DFT results

Rh$_2$Ni$_2$Mg$_3$In (space group Fmmm) by hybrid DFT (HSE06) -> ΔH$_f$ -0.50 eV atom⁻¹
Pt$_3$Al (space group P$\bar{6}$m2) by r²SCAN-L -> ΔH$_f$ -0.49 eV atom⁻¹ [lab value: Pt3Al (P4/mbm): formation enthalpy -280 kJ/mol, or -0.7255 eV/atom (quoted from the de Boer 1988 and Pretorius 1991 compilations)]
RhCu5 (space group Cmmm) by DFT (PBEsol) -> ΔH$_f$ 0.03 eV atom⁻¹
BeZn$_3$Se$_2$Te$_2$ (space group Pmm2) by DFT (PBEsol) -> ΔH$_f$ -0.51 eV atom⁻¹
Al$_4$NP$_3$ (space group Cm) by r²SCAN+SOC -> ΔH$_f$ -0.78 eV atom⁻¹
Zr$_2$VMo$_3$N$_6$ (space group P312) by optB86b-vdW -> ΔH$_f$ -1.03 eV atom⁻¹
Hf$_4$ZnAlC$_2$ (space group P$\bar{6}$m2) by DFT (PBEsol) -> ΔH$_f$ -0.65 eV atom⁻¹
MgCuTe$_2$ (space group Amm2) by DFT (LDA) -> ΔH$_f$ -0.30 eV atom⁻¹